{"formula": "Al1 Ga1 In2 Se6", "case": "ultrathin sheet, in-plane εxx = εyy = +6%", "xc": "DFT-HSE06", "computed lowest direct band-gap energy E_dir [eV]": 1.931}
{"formula": "antifluorite Rb₂Se", "case": "(110)-plane biaxial strain: +2.4%, cell clamped out of plane", "xc": "PBEsol+D3(BJ)", "computed lowest direct band-gap energy E_dir [eV]": 1.847}
{"formula": "1T-HfS₂", "sg": "P3̄m1, trigonal", "xc": "DFT (LDA)", "computed lowest direct band-gap energy E_dir [eV]": 1.648}
{"formula": "marcasite-type OsP₂", "sg": "Pnnm, orthorhombic", "case": "+1% [100] uniaxial strain", "xc": "DFT-PBEsol", "computed lowest direct band-gap energy E_dir [eV]": 1.099}
{"formula": "MgCdAl4O8", "sg": "F-43m", "case": "+3% biaxial strain in the (001) plane, other dimensions held", "xc": "DFT-PBE", "computed lowest direct band-gap energy E_dir [eV]": 3.088}
{"formula": "monoclinic O6 V2 Zn1", "sg": "C2, monoclinic", "case": "biaxial ε∥ = +2.4%, (001) plane", "xc": "DFT-PBE", "remark": "doubtful: this method may have relaxed the cell to another structure than the given one", "computed lowest direct band-gap energy E_dir [eV]": 2.462, "measured": "unstrained O6 V2 Zn1 (C2/m): smallest direct gap 2.6 eV (powder, diffuse reflectance)"}
{"formula": "anatase TiO2", "sg": "I41/amd", "case": "+1% biaxial strain in the (110) plane", "xc": "AM05", "computed lowest direct band-gap energy E_dir [eV]": 2.393, "measured": "unstrained TiO2 (anatase, I41/amd): smallest direct gap 3.5 eV"}
{"formula": "monoclinic Cd1 S4 Zn3", "sg": "Pm, monoclinic", "case": "biaxial ε∥ = -0.8%, (100) plane", "xc": "PBE0", "computed lowest direct band-gap energy E_dir [eV]": 3.448, "measured": "Cd0.25Zn0.75S (alloy, P63mc): band gap 3.2 eV (film, optical absorption)"}
{"formula": "monoclinic Cd₃TeO₆", "case": "(001)-plane biaxial strain: +2%, cell clamped out of plane", "xc": "HSE06@PBE", "computed lowest direct band-gap energy E_dir [eV]": 1.932}
{"formula": "Sc5In2N7", "sg": "C2/m", "case": "C2/m order with 48% unlike pairs", "xc": "PBE0", "computed lowest direct band-gap energy E_dir [eV]": 3.143}
{"formula": "zinc-blende SiC", "case": "+3.6% uniaxial deformation along [110], cell otherwise fixed", "xc": "DFT-HSE06", "computed lowest direct band-gap energy E_dir [eV]": 5.603, "measured": "unstrained SiC (3C, F-43m): smallest direct gap 6.0 eV (298 K)"}
{"formula": "monoclinic Hf1 O4 Zr1", "sg": "Pc, monoclinic", "xc": "DFT-r2SCAN", "computed lowest direct band-gap energy E_dir [eV]": 4.740}
{"formula": "cubic Ag1 Br6 Na2 Y1", "sg": "Fm3̄m, cubic", "xc": "HSE06@PBE", "computed lowest direct band-gap energy E_dir [eV]": 4.108}
{"formula": "W3MoS4Se4", "sg": "Cm", "xc": "PW91", "computed lowest direct band-gap energy E_dir [eV]": 1.331}
{"formula": "ScGa3O6", "sg": "R3", "xc": "PBEsol0", "computed lowest direct band-gap energy E_dir [eV]": 5.915}
{"formula": "LiNbO2", "sg": "P63/mmc", "case": "+1% biaxial strain in the (11-20) plane, other dimensions held", "xc": "GLLB-SC", "computed lowest direct band-gap energy E_dir [eV]": 2.292}
{"formula": "Ba2TeO5", "sg": "C2/c", "xc": "DFT-PBE", "computed lowest direct band-gap energy E_dir [eV]": 2.444}
{"formula": "ZnPb3O4", "sg": "P4mm", "case": "-0.5% uniaxial strain along [100]", "xc": "HSE06@PBE", "computed lowest direct band-gap energy E_dir [eV]": 2.785}
{"formula": "WS2", "sg": "P63/mmc", "case": "+3% uniaxial strain along [11-20]", "xc": "GFN1-xTB (tight binding)", "computed lowest direct band-gap energy E_dir [eV]": 1.936, "measured": "unstrained WS2 (P63/mmc): smallest direct gap 1.98 eV (300 K, A exciton transition energy, exciton binding not added)"}
{"formula": "rhombohedral In1 O3 Sc1", "sg": "R3m, rhombohedral", "xc": "GW (G0W0 from PBEsol)", "computed lowest direct band-gap energy E_dir [eV]": 3.501}
{"formula": "InAlN2", "sg": "Cm", "case": "+2.4% uniaxial strain along [010]", "xc": "HSE06@PBE", "computed lowest direct band-gap energy E_dir [eV]": 2.217, "measured": "Al0.5In0.5N (alloy, wurtzite, P63mc): optical gap 2.56 eV (film, sputtered on sapphire, degenerate n-type 10^20-10^21 cm-3, Burstein-Moss shifted)"}
{"formula": "cubic Ba1 S1", "sg": "Fm3̄m, cubic", "case": "at the lattice parameters of PbS", "xc": "LDA (VWN)", "computed lowest direct band-gap energy E_dir [eV]": 1.349, "measured": "unstrained Ba1 S1 (phase not stated): smallest direct gap 3.94 eV (2 K, at X)"}
{"formula": "tetragonal I5 Pb2 Rb1", "sg": "I4/mcm, tetragonal", "case": "biaxial ε∥ = +0.75%, (110) plane", "xc": "DFT-PBEsol", "computed lowest direct band-gap energy E_dir [eV]": 1.883}
{"formula": "orthorhombic O6 Si2 Sn1", "sg": "C222, orthorhombic", "case": "at the lattice parameters of GeSi₂O₆", "xc": "DFT-PBE", "computed lowest direct band-gap energy E_dir [eV]": 3.602}
{"formula": "hexagonal Bi2 Ga1 In1 O6", "sg": "P6̄m2, hexagonal", "xc": "PBE0", "computed lowest direct band-gap energy E_dir [eV]": 3.799}
{"formula": "trigonal S3 Se1 W2", "sg": "P3m1, trigonal", "case": "4.5 GPa", "xc": "PBEsol0", "computed lowest direct band-gap energy E_dir [eV]": 2.682}
{"formula": "tetragonal Ba1 Hf2 O6 Sr1", "sg": "P4/mmm, tetragonal", "case": "-1% [110] uniaxial strain", "xc": "HSE06@PBE", "computed lowest direct band-gap energy E_dir [eV]": 5.617}
{"formula": "scheelite-type KTcO4", "sg": "I41/a", "case": "at 12 GPa", "xc": "DFT-HSE06", "computed lowest direct band-gap energy E_dir [eV]": 4.430}
{"formula": "orthorhombic Ga2 S2 Se2 Zn1", "sg": "Cmm2, orthorhombic", "xc": "HSEsol", "computed lowest direct band-gap energy E_dir [eV]": 2.431}
{"formula": "monoclinic Ge1 O4 Si1", "sg": "C2/m, monoclinic", "xc": "DFT-PBE", "computed lowest direct band-gap energy E_dir [eV]": 2.999}
{"formula": "InAlPAs", "sg": "P3m1", "case": "-2.4% biaxial strain in the (0001) plane, other dimensions held", "xc": "DFT-PBE", "computed lowest direct band-gap energy E_dir [eV]": 0.722}
{"formula": "hexagonal Mg1 Te4 Y2", "sg": "P6̄m2, hexagonal", "case": "(0001)-plane biaxial strain: +2%, cell clamped out of plane", "xc": "revPBE", "computed lowest direct band-gap energy E_dir [eV]": 1.297}